Calculated properties

PBEsol predicts that CsKNaAs in P-3m1 (on the lattice of CsKNaP) has an elastic tensor component C33 of 13.71 GPa, an elastic tensor component C44 of 10.72 GPa, a VRH Poisson's ratio of 0.241, a longitudinal wave velocity of the polycrystalline aggregate of 2.940 km s⁻¹, a S-wave velocity of the polycrystalline material of 1.717 km s⁻¹ and a Debye temperature Θ_D from the average sound velocity of 175.2 K.

r2SCAN gives calcium orthovanadate in C2 an average electron effective mass of 2.52 m_0.

WC predicts that Ba3Mo2O9 in R-3m has a theoretical VBM–CBM gap of 2.1 eV.

rev-vdW-DF2 predicts that CdB2O4 in I4/m (-3.6% uniaxial strain along [001], other dimensions held) has a theoretical VBM–CBM gap of 2.5 eV.

HSE06 predicts that VZnGa2 in I-4m2 (uniaxially strained by +2.4% along [001]) has a theoretical VBM–CBM gap of 0.0 eV.

MGGAC predicts that Ca2IrZnC in P4/mmm (at 10 GPa) has a density of states N(E) averaged over approximately E_F ± 0.2 eV of 0.417 states/eV per atom.

HSE06 predicts that Rb2ZrI3Br3 in R-3m has a cell volume per atom of 42 Å³ per atom.

HSE06 gives GeSnO3 in Pm-3m (remark: doubtful: two programs disagree under PBEsol) a refractive index n (λ = 589 nm) of 2.427.

HSE06 predicts that Co in Fm-3m has a density of states N(E) averaged over approximately E_F ± 0.2 eV of 0.455 states/eV per atom, a degree of spin polarisation around E_F of -55.48 % and a largest atomic spin magnetic moment of 1.939 μB. In the lab, Co (cubic close-packed (fcc), nanocrystalline, Fm-3m) shows an ordered moment of 1.8 μB (film, 21.6 nm, for Co, 300 K, SQUID magnetometry).

LDA gives W2Fe3As in P6_3/mmc (using the W2Fe3P cell parameters) a magnetic moment per atom of 0.2 μB per atom.

rVV10 gives CBrN in Pmmn a cell volume per atom of 21 Å³ per atom.

r2SCAN predicts that Mg2CdZnO4 in P3m1 (-1.2% biaxial strain in the (0001) plane) has a (0001) out-of-plane strain of 1.197 %.

PBEsol predicts that RbTlHg2Sb2 in P-3m1 has a compression modulus of 26 GPa.

HSE06 predicts that Ruddlesden-Popper Ba2SnO4 in I4/mmm (-1% uniaxial strain along [110]) has a theoretical VBM–CBM gap of 4.5 eV.

r2SCAN predicts that Cs2NaVI6 in P-3m1 (+1.5% shear, axes [1-100] and [0001]) (remark: doubtful) has an E(ε) − E(0) of 0.026 meV atom⁻¹.

r2SCAN predicts that Mg2Zn3S4Se in Imm2 has an average electron effective mass of 0.21 m_0.

r2SCAN predicts that NbRuCoAl in F-43m has a magnetic moment per atom of 0.2 μB per atom.

LDA+U predicts that gaspéite (nickel(II) carbonate) (remark: not the ground state) has an orientationally averaged effective hole mass (harmonic average) of 1.586 m_0 and a largest atomic spin magnetic moment of 1.729 μB. Experimentally, it has an ordered moment of 1.9 μB (for Ni, at 4.5 K, by neutron diffraction, on a powder).

RPA@r²SCAN gives VGe2 in Fddd a formation energy of -0.1 eV atom⁻¹.

mBJ predicts that β-CrPO4 in Cmcm (spins alternating (110) planes) has a magnetic moment per atom of 0.0 μB per atom.

r2SCAN predicts that In5AlP4Sb2 in Cm (uniaxially strained by +0.5% along [010]) has a longest Sb bond length in the first coordination shell of 2.832 Å and an average transverse strain of -0.136 %.

r2SCAN gives Cr4Zn2CO in P-3m1 (remark: not the ground state; doubtful) a density of states N(E) averaged over approximately E_F ± 0.2 eV of 0.868 states/eV per atom, an isotropic shear modulus μ (Hill approximation) of 121.6 GPa, a modulus of elasticity (Hill average) of 302.1 GPa, an elastic tensor component C11 of 346.4 GPa, an elastic tensor component C12 of 87.59 GPa and an elastic tensor component C13 of 131.0 GPa.

PBEsol predicts that Co5PdNi2 in R3m (at 5 GPa) has an a-axis length of 2.493 Å, a lattice constant c of 48.30 Å, a ρ_calc of 9.938 g/cm3, an average nearest-neighbour interatomic distance of 2.433 Å, a minimum distance from Co to its nearest neighbors of 2.409 Å and a longest Co bond length in the first coordination shell of 2.612 Å.

LDA predicts that Y4SnPTe2 in Cmmm (P2/m ordering, 62% unlike pairs) (remark: doubtful: it includes the strain energy of another functional's geometry) has a total energy with respect to the P2/m configuration with 46% unlike-atom pairs of 36.12 meV atom⁻¹.